Computed values

crystal; space group; system; theory; bulk modulus [GPa]; experimental value
copper vanadium selenide CuV2Se4; C2/m; -; MACE-MPA-0 (machine-learned potential); 42; -
tantalum gold antimonide TaAu6Sb; P4/mmm; on the lattice of TaPd6Sb; DFT-r2SCAN; 314; -
intermetallic MgTaRu2; P4/mmm; -; PBEsol+SOC; 183; -
intermetallic Ni9AuSn2; P4/mmm; -; PET-OMat-S (machine-learned potential); 168; -
tin indium selenide SnIn4Se7; P-3m1; -; r²SCAN+rVV10; 39; -
LiAgAlGaS4; I-4; -; PET-OMat-S (machine-learned potential); 52; -
Mg2AgGaSeS3; Cm; -; SevenNet-0 (machine-learned potential); 51; -
gallium monoselenide; Fm-3m; -; DFT (LDA); 74; GaSe (P-6m2): bulk modulus 28.6 GPa (the Reuss average, which is a lower bound, from measured elastic constants)